Computed values

compound, space group, case, experiment, method, remark, result
KAg2NbS4, "I-42m, no. 121", -, -, PBE, -, shear modulus (Hill average) 6.69 GPa; Young's modulus (Hill average) 18.75 GPa; elastic constant C11 54.12 GPa; elastic constant C12 41.29 GPa; elastic constant C13 30.58 GPa
Si2GeC, "P-4m2, no. 115", -0.8% strain applied along the [110] axis, -, rSCAN, -, density of states within about 0.2 eV of the Fermi level 0.191 states/eV per atom; mean Fermi velocity 5.124 10⁵ m/s
ordered Na0.5Li0.5VO3, "C2/c, no. 15", +1% equibiaxial strain in (001), "Na0.5Li0.5VO3 (C2/c): a = 10.187, b = 9.074, c = 5.84 Å (on the paper's own axes)", PBEsol, -, lattice constant a 10.11 Å; lattice constant b 10.14 Å; lattice constant c 5.762 Å; density 2.765 g/cm³; mean distance to the nearest neighbour 1.781 Å; shortest distance from V to its first shell of neighbours 1.651 Å
WTi2VO8, C222, +2.4% uniaxial strain along [010], -, SevenNet-0 (machine-learned potential), doubtful: it relaxed to a cell whose proportions differ from the given one's by over 8%, "energy relative to the unstrained cell 2.068 meV/atom; uniaxial stress, positive in tension 2.307 GPa"
Pb3HfZr2Se9, "P3m1, no. 156", external pressure of 2 GPa, -, PET-OMat-S (machine-learned potential), -, volume 29.2 Å³/atom
Lu2SbBi, "R-3m, no. 166", -, -, PBEsol, -, density 10.14 g/cm³; mean distance to the nearest neighbour 3.020 Å; lattice constant a 4.286 Å; lattice constant c 21.01 Å; mean distance from the Lu site to its 6 nearest neighbours 3.031 Å
Cd3CS, "Pmmm, no. 47", -, -, PBE, -, volume 20.7 Å³/atom
ZnSnO3, "R3c, no. 161", -, -, LDA, doubtful: it includes the strain energy of another functional's geometry, formation energy -1.84 eV/atom
ordered CdS0.5Te0.5, "P3m1, no. 156", "12% unlike-species pairs, P3m1 ordering", -, PET-MAD-S 1.6 (machine-learned potential), -, volume 29.9 Å³/atom
SnSi2Ge3, P3m1, -1% uniaxial strain along [1-100], -, PBEsol, -, "density of states within about 0.2 eV of the Fermi level 0.025 states/eV per atom; energy relative to the unstrained cell 0.843 meV/atom; uniaxial stress, positive in tension -1.113 GPa"
simple cubic Sb, -, -, "a = 3.16 Å (diffraction); Sb (metallic, hexagonal, R-3m): density = 6.684 g/cm³", PBE, -, density 6.777 g/cm³; mean distance to the nearest neighbour 3.102 Å; lattice constant a 3.102 Å; mean distance from the Sb site to its 6 nearest neighbours 3.102 Å
21R-SiC, -, -1% equibiaxial strain in (0001), unstrained SiC (phase not stated): hole mass = 1 m_e, PBEsol, -, "hole mass (harmonic mean over directions) 0.726 m_e; energy relative to the unstrained cell 3.987 meV/atom; mean in-plane stress, positive in tension -6.208 GPa"